Calculated properties

Calculations on Sr5Nb4O15 [P-3c1, #165] with BLYP yield an atomic volume of 14.1 Å³ per atom. Experimentally, Sr5Nb4O15 (P-3c1) has a volume of 13.30 Å³/atom (293 K, diffraction).
With B3LYP, we obtain for calcite-type vanadium(III) borate [R-3c, #167] a total magnetic moment per atom of 0.40 Bohr magnetons per atom. In the lab, VBO3 (R-3c) shows a saturation moment per atom of 0.362 μB (single crystal, static magnetisation).
Calculations on K2B4O7 [P-1] with BEEF-vdW yield a formation energy of -2.38 eV/atom. As measured, K2B4O7 (phase not stated) has a formation enthalpy of -796.9 kcal/mol (polycrystal, 298 K, solution calorimetry).
Calculations on Ca2N (calcium subnitride) [R-3m, #166] with r2SCAN+D4 yield a unit-cell parameter a of 3.583 Å and a unit-cell edge length c of 19.234 Å. When it is measured, a = 3.624, c = 19.1 Å (powder diffraction).
Calculations on Bi12SiO20 [I23] (on the r2SCAN structure) with r2SCANh yield a calculated lowest direct bandgap of 3.89 eV.
Calculations on GdAg2 [I4/mmm, #139] with HSEsol yield a formation energy of -0.28 eV/atom.
Calculations on Mg2Si [Fm-3m] with vdW-DF2 yield a C33 of 109 GPa, a C44 of 42.2 GPa and a C66 of 42.2 GPa. Measurements on Mg2Si (Fm-3m) find a C44 of 46.4 GPa.
Calculations on InSb2Se4Br [C2/m, #12] with HSE06+D3 yield a calculated lowest direct bandgap of 1.64 eV. As measured, it has a band gap of 1.35 eV (UV-vis diffuse reflectance).